Calculated properties

According to HSE06@PBE, AgCl (space group Fm$\bar{3}$m, No. 225) (using the AgBr cell parameters) has a computed direct band gap of 3.820 eV. In the lab, unstrained AgCl (Fm-3m) shows a smallest direct gap of 5.15 eV (single crystal, direct transition at zone centre). At the PBE level, SnGe5N8 (space group F-43m) (+1.6% uniaxial strain along [001], other dimensions held) shows a computed direct band gap of 1.221 eV. According to WC, PbTe (space group P6$_3$/mmc, No. 194) has a computed direct band gap of 1.076 eV. When PbTe (rocksalt, Fm-3m) is measured, the smallest direct gap is 0.32 eV (300 K, direct). At the PBE level, Sr$_3$SnTi$_2$O$_9$ (space group P4/mmm, No. 123) shows a computed direct band gap of 2.254 eV. According to HSE06@PBE, Pb3Si3N8 (space group R3) has a computed direct band gap of 1.361 eV. According to PBEsol0, Ca$_2$TiPbO$_6$ (space group P4/mmm, No. 123) has a computed direct band gap of 3.658 eV. At the PBE level, cubic BaF$_2$ (space group Fm$\bar{3}$m, No. 225) ((110) in-plane biaxial strain of -2%) shows a computed direct band gap of 6.706 eV. In the lab, unstrained BaF2 (fluorite, Fm-3m) shows a smallest direct gap of 11.0 eV (single crystal, Γ15-Γ1 interband transition, above exciton peak, reflection spectra). At the HSE06@PBE level, WMoS$_4$ (space group P$\bar{3}$m1, No. 164) shows a computed direct band gap of 2.200 eV. Experiment gives Mo0.5W0.5S2 (alloy, 2H, P63/mmc) a smallest direct gap of 1.94 eV (80 K, reflectance spectroscopy). At the PBE0@PBE level, cristobalite-type BAsO$_4$ shows a computed direct band gap of 7.496 eV. According to HSE06@PBE, Mg$_2$CdZnO$_4$ (space group P4/mmm, No. 123) ((110) in-plane biaxial strain of -1%) has a computed direct band gap of 3.921 eV. At the HSE06 level, BaGeF6 (space group R-3m) (+2.4% biaxial strain in the (0001) plane) shows a computed direct band gap of 7.879 eV. At the PBE0@PBE level, SnGeSiN4 (space group Pm) (-1.5% biaxial strain in the (100) plane) shows a computed direct band gap of 3.456 eV. According to HSE06@PBE, ZrS$_2$ (space group P$\bar{3}$m1, No. 164) (ε$_{biax}$ = -2.25% in the (0001) plane, all other strains zero) has a computed direct band gap of 2.350 eV. According to HSE06@PBE, a 2D form of MoW$_3$Se$_6$Te$_2$ (ε$_{yy}$ = +2%, other strain components zero, y in-plane and ⊥ shortest lattice vector) has a computed direct band gap of 1.810 eV. According to GW (G₀W₀@PBE), KSr2AsI2 (space group P-6m2) (on the lattice of RbSr2AsI2) has a computed direct band gap of 1.673 eV. At the LDA level, orthorhombic BaTiO$_3$ (at 10 gigapascals) shows a computed direct band gap of 1.886 eV. When BaTiO3 (tetragonal, P4mm) at ambient pressure is measured, the smallest direct gap is 3.05 eV (single crystal, 298 K, from k^2 extrapolation, optical absorption edge).